DFT results

Pb3SnRu2O9 (#123) (biaxially strained by +1.5% in the (110) plane) was studied in DFT (PBEsol), where its average volume per atom equals 13 Å3/atom.
IrCo (#166) (+2.4% uniaxial strain parallel to [0001]) was studied in MACE-MPA-0 (machine-learned potential), where its average volume per atom equals 13 Å3/atom.
Hf2VCN2 (#44) (biaxially strained by -3% in the (010) plane) was studied in DFT (PBEsol) (remark: not the ground state; doubtful), where its average volume per atom equals 10 Å3/atom.
Within DFT (PBE), LiBa6Sc (#187) is found to have an average volume per atom of 51 Å3/atom.
fcc cobalt was studied in DFT (PBE), where its average volume per atom equals 11 Å3/atom. When it is measured, the volume is 11.13 Å³/atom (diffraction).
Within PET-OMat-S (machine-learned potential), KTaO3 (R3m) is found to have an average volume per atom of 13 Å3/atom. In experiments on KTaO3 (Pm-3m), the volume is 12.69 Å³/atom (298 K, diffraction).
Te (Pmma) was studied in DFT (PBE), where its average volume per atom equals 33 Å3/atom. In experiments on Te (P3121), the volume is 34.00 Å³/atom (diffraction).
CoCu (#65) was studied in DFT (PBEsol), where its average volume per atom equals 11 Å3/atom.
Within SevenNet-0 (machine-learned potential), Nb3Si (#82) is found to have an average volume per atom of 17 Å3/atom. Measurements on Nb3Si (Pm-3m) find a volume of 18.79 Å³/atom (diffraction).
Within MACE-MPA-0 (machine-learned potential), TiMnS4 (P21/c) is found to have an average volume per atom of 16 Å3/atom.
Within PET-OMAD-S+D3(BJ) (machine-learned potential), tungsten disulphide (#194) (biaxially strained by +1.5% in the (0001) plane) is found to have an average volume per atom of 17 Å3/atom. When unstrained WS2 (P63/mmc) is measured, the volume is 17.68 Å³/atom (diffraction).
Ca2AsH (#187) (pressure: 6 GPa) was studied in SCAN, where its average volume per atom equals 25 Å3/atom.
ordered In0.75Ga0.25Te0.25Se0.75 (#156) (pressure: 2 GPa) was studied in PET-OMat-S+D3(BJ) (machine-learned potential), where its average volume per atom equals 28 Å3/atom.
Na2Al2SSe3 (P3m1) was studied in PBE+D3(BJ), where its average volume per atom equals 24 Å3/atom.
Hf6ZrTaN8 (#42) (biaxially strained by +1% in the (100) plane) was studied in DFT (PBEsol), where its average volume per atom equals 11 Å3/atom.
Within PET-OMat-S (machine-learned potential), TiNbRu4Al2 (#166) (biaxially strained by +1% in the (0001) plane) is found to have an average volume per atom of 15 Å3/atom.
Hf3GeO8 (#115) was studied in DFT (PBE), where its average volume per atom equals 11 Å3/atom.
Within DFT (PBE), Ni2CuSn (Fm-3m) (-2.4% uniaxial strain along [111]) is found to have an average volume per atom of 13 Å3/atom. In experiments on unstrained Ni2CuSn (Fm-3m), the volume is 13.05 Å³/atom (diffraction).
TaPtS4 (P2/m) (at 0.5 GPa) was studied in optB88-vdW, where its average volume per atom equals 20 Å3/atom.
LiO8 (#12) (biaxially strained by +1% in the (001) plane) was studied in PBE+D3(BJ), where its average volume per atom equals 11 Å3/atom.
Within DFT (PBE), ZrTiGe2Si2 (F222) (-0.75% biaxial strain in the (001) plane) is found to have an average volume per atom of 16 Å3/atom.
Within DFT (PBE), Ba2TiTaO6 (P4/mmm) is found to have an average volume per atom of 14 Å3/atom.
Within DFT (PBEsol), InGaSb2 (R-3m) is found to have an average volume per atom of 25 Å3/atom.
ordered AlP0.25As0.75 (#38) was studied in r2SCAN+rVV10, where its average volume per atom equals 22 Å3/atom.